Calculated properties

HSE06 predicts that Lu2CI2 (space group P-3m1) has a calculated minimum direct energy gap of 1.79 eV.

PBEsol, fully quasi-harmonic predicts that HfZr (space group P-6m2) has a direction-averaged CLTE (PBEsol, full QHA, T = 300 K) of 6.6 10⁻⁶/K.

r²SCAN+rVV10 predicts that triclinic AsLa₂N₃O₄ (space group P1̄) has a static relative permittivity of 11.5.

HSE06 predicts that rhombohedral BaO₆PbTi₂ (space group R3m) has a calculated minimum direct energy gap of 3.98 eV.

r2SCAN gives tetragonal diniobium pentoxide (Nb₂O₅) (space group I4̄) a high-frequency relative permittivity of 5.25, a frequency of the lowest-lying optical mode of -118 cm⁻¹, a maximum phonon frequency ω_max at Γ (with NAC) of 989 cm⁻¹, a maximum refractive index n over all polarization directions of 2.29 and a largest principal Born effective charge of Nb of 11.05 e.

anisotropic Eliashberg theory in PBEsol gives hexagonal BeCuGe₂Li₄ (space group P6̄m2) an anisotropic Eliashberg Tc of 1.1 K.

As measured, Ge12Pt4Sr (Im-3) has a band gap of 0 eV (filled skutterudite, a metal, no gap). r2SCAN predicts that filled skutterudite Ge₁₂Pt₄Sr has a calculated band gap of 0.00 eV.

Boltzmann equation in r²SCAN gives tetragonal BaLa₂O₅Zn (space group I4/mcm) (temperature: 300, grain: 20) a directionally averaged lattice thermal conductivity κL at 300 K from the r2SCAN phonon BTE of 2.57 W/m·K, a lattice thermal conductivity along the least conductive direction at 300 K (BTE, r2SCAN) of 2.44 W/m·K, a κph anisotropy ratio (max/min, 300 K, r2SCAN-BTE) of 1.16, a mean phonon Γ/ω at 300 K (r2SCAN BTE) of 3.5 %, a relative coherence contribution to the lattice thermal conductivity at 300 K (BTE, r2SCAN) of 18 % and a r2SCAN lattice thermal conductivity at 300 K for a grain size of 20 nm of 1.6 W/m·K.

r2SCAN gives ThRuP (space group Pnma) a magnetic moment per atom of 0.00 μ_B/atom.

PBEsol, quasi-harmonic to first order predicts that monoclinic C₃Mo₂Tb₂ (space group C2/m) has an average linear thermal expansion coefficient at 300 K (PBEsol) of 5.6 10⁻⁶/K, an average linear thermal expansion coefficient from 300 to 1000 K calculated with PBEsol of 6.5 10⁻⁶/K, a Grüneisen γ (PBEsol, 300 K) of 1.20 and a thermal pressure coefficient αK_T at 300 K (PBEsol) of 2.70 MPa/K.

r²SCAN, from the optical spectrum predicts that Rb2Na3Mg2Sb6 (space group P4mm) has a free-carrier plasma energy of 5.18 eV.

linear response in PBEsol gives hexagonal BaCuSi (space group P6₃/mmc) an electron-phonon coupling strength of 0.50.

r2SCAN gives LiZrRhPt (space group F-43m) a magnetic moment per atom of 0.00 μ_B/atom.

r²SCAN with independent particles and HSE06's gap, where absorption reaches 1 per μm gives tetragonal Ag₂KPS₄ (space group I4̄2m) (gap: HSE06, wavelength: 589, thickness: 500) (remark: by direct transitions alone, 1.16 eV above the indirect gap) an optical absorption edge taken at α = 1 μm⁻¹ of 3.44 eV.

r2SCAN gives tetragonal PbS₄Sr₃ (space group P4/mmm) an electron DOS mass of 0.98 m0, a lightest principal electron mass of 0.17 m0, a splitting between the lowest and next conduction bands at the conduction band minimum of 1.15 eV, a hole DOS mass of 0.94 m0, a hole effective mass in the lightest direction of 0.19 m0 and a mh* along the heaviest direction of 23.87 m0.

r2SCAN predicts that hexagonal PTi₂ (space group P6̄2m) has a resistivity ρ at 300 K of 147.1 micro-ohm cm.

r²SCAN+rVV10 predicts that cubic AsRhTe (space group P2₁3) has an electron DOS mass of 4.56 m0, a lightest principal electron mass of 1.42 m0, a maximum directional electron effective mass of 1.42 m0, a splitting between the lowest and next conduction bands at the conduction band minimum of 0.13 eV, a hole DOS mass of 1.67 m0 and a hole effective mass in the lightest direction of 0.31 m0.

a learned potential, on a structure that the potential relaxed and DFT didn't gives hexagonal BaCrS₃ (space group P6₃/mmc) a MLIP-relaxed volume (no DFT relaxation) of 21.21 Å³/atom, a formation energy from a machine-learning potential on its own relaxed structure without DFT relaxation of -1.381 eV/atom and a MLP-predicted formation energy with respect to competing phases for a structure relaxed by the MLP only, without DFT of 89 meV atom⁻¹.

r²SCAN+rVV10 gives tetragonal potassium hexabromoselenate(IV) (K₂SeBr₆) (space group P4/mnc) a formation energy of -1.01 eV/atom.

r²SCAN+rVV10 gives cubic Be₂K₂O₃ (space group I2₁3) a formation energy of -2.26 eV/atom.

In experiments on Cu2ZnGeSe4 (I-42m), the volume is 21.73 Å³/atom (diffraction). r2SCAN predicts that Cu2ZnGeSe4 (space group I-4) has a volume per atom of 21.8 Å³/atom.

r2SCAN predicts that orthorhombic dipotassium peroxide (K₂O₂) (space group Immm) has an average electron effective mass of 0.81 m0.

r2SCAN predicts that monoclinic LiPSe₃ (space group C2/m) has a theoretical density of 3.77 g/cc and a cohesive energy per atom of 3.02 eV/atom.

r2SCAN gives hexagonal HgKPb (space group P6₃/mmc) a formation energy of -0.20 eV/atom.